Simulation summary

When cesium metazirconate (Cs2ZrO3) in Cmcm is calculated with GW (G0W0 from r2SCAN), the theoretical bandgap is 6.16 eV.
We ran DFT-HSE06 on Hg3SnF6 in P-1 and found that its theoretical bandgap is 2.92 eV.
We ran DFT-HSE06 on CuF4Li in Cmmm and found that its theoretical bandgap is 3.39 eV.
When F6NbTl in R-3 is calculated with DFT-HSE06, the theoretical bandgap is 4.98 eV.
We ran DFT-HSE06 on Br5PtRhSe in P-1 and found that its theoretical bandgap is 1.79 eV.
We ran an optimally tuned hybrid with spin-orbit coupling on Li2MgS4Sn in I-4 and found that its theoretical bandgap is 4.54 eV.
When BaO6PbSi2 in Fm-3m is calculated with DFT-HSE06, the theoretical bandgap is 2.77 eV.
When lithium borofluoride (LiBF4) in Pmn21 is calculated with DFT-HSE06, the theoretical bandgap is 11.48 eV.
When BSeBr in Cc is calculated with DFT-HSE06, the theoretical bandgap is 2.84 eV.
We ran DFT-r2SCAN on As2NaSnZn4 in P-6m2 and found that its theoretical bandgap is 0.00 eV.
We ran DFT-r2SCAN on Cu3Li2Lu4Y in P4/mmm and found that its theoretical bandgap is 0.00 eV.
When β-antimony sesquioxide is calculated with DD-RSH-CAM with spin-orbit coupling, the theoretical bandgap is 3.84 eV. In the lab, it shows an optical gap of 3.32 eV (taking the transition as direct, at an unstated temperature, by diffuse reflectance, on a powder).
When Li2O6SbV in R3 is calculated with r2SCAN+rVV10, the theoretical bandgap is 2.12 eV.
We ran DFT-PBE on BLiP3Rh6 in P-6m2 and found that its theoretical bandgap is 0.00 eV.
We ran r2SCAN+rVV10 on Li11Ta3O9F4 in Cm and found that its theoretical bandgap is 1.87 eV.
When BaLi2Mg2Si2 in R-3m is calculated with DFT-HSE06, the theoretical bandgap is 0.00 eV.